crystal, space group, functional, calculated bandgap energy [eV], measured
tetragonal YB2C2, I4/mcm, DFT (PBE), 0.00, "YB2C2 (P4/mbm): band gap = 0 eV (a metal, no gap)"